Formula  Space group  Case  expt.  Functional  Remark  Result
TiGeO4  No. 82  -  -  optB86b-vdW  doubtful: it includes the strain energy of another functional's geometry  ΔE_f -2.4 eV per atom
HP1-SiS2  No. 14  under uniaxial strain of -3.6% in the [001] direction  unstrained SiS2 (I-42d): volume = 21.34 Å³/atom (diffraction)  BEEF-vdW  -  volume 25 Å^3/atom
Sc6As4SeS  No. 5  -  -  GGA-PBEsol  -  ΔE_f -1.6 eV per atom
Mn2Zn3Al3  Pmmm  -  -  PET-OMat-S (machine-learned potential)  -  ΔE_f -0.1 eV per atom
Gd3Al5O12  Ia-3d  on the lattice of Gd3Ga5O12  -  HSE12s  -  maximum spin magnetic moment on a single atom 6.969 Bohr magnetons
GeSi3C3Sn  P3m1  -2% uniaxial strain along [0001]  -  PBEsol+SOC  -  density of electronic states g(E) within roughly 0.4 eV on either side of the Fermi level 0.117 states/eV per atom
C6H28N6S6Si2  No. 2  -  -  MACE-MPA-0 (machine-learned potential)  -  lowest optical-branch frequency at the BZ center (negative for an imaginary mode) 36.05 cm⁻¹
PbTa6C3Ge4  No. 160  -  -  PET-MAD-S 1.6 (machine-learned potential)  without LO-TO splitting  maximum zone-center phonon frequency (no LO-TO splitting) 773 cm⁻¹
NbRu4Al3  No. 123  -  -  HISS  -  lowest optical-branch frequency at the BZ center (negative for an imaginary mode) 162.6 cm⁻¹
SnO  No. 29  ε = +3% along [100], all other strain components zero  unstrained SnO (P4/nmm): band gap = 0.7 eV  HSE06 hybrid DFT  -  calculated band gap 2.2 eV
HgCd2S2Se  No. 107  -  -  vdW-DF3-opt2  -  density of electronic states g(E) within roughly 0.2 eV on either side of the Fermi level 0.345 states/eV per atom
MnGeSe4  No. 12  in the ferromagnetic phase  -  DFT-LDA  -  magnetic moment 0.4 μB/atom
InGaAlSb3  Cm  -3% uniaxial strain along [001]  -  GGA-PBEsol  without LO-TO splitting  maximum zone-center phonon frequency (no LO-TO splitting) 305 cm⁻¹
La2Te2S  R-3m  +3% biaxial strain in the (0001) plane  -  r²SCAN+D4  -  hole effective mass m_h* harmonically averaged over directions 1.516 m₀; strain energy 11.75 meV atom⁻¹; half-trace of the in-plane stress tensor (compression negative) 1.685 GPa
Cd3Zn2Se4Te  No. 44  -  -  HSE06 hybrid DFT  -  ΔE_f -0.7 eV per atom
BaSrScRuO6  F-43m  -  -  GGA-PBEsol  not the ground state  lowest optical-branch frequency at the BZ center (negative for an imaginary mode) -48.83 cm⁻¹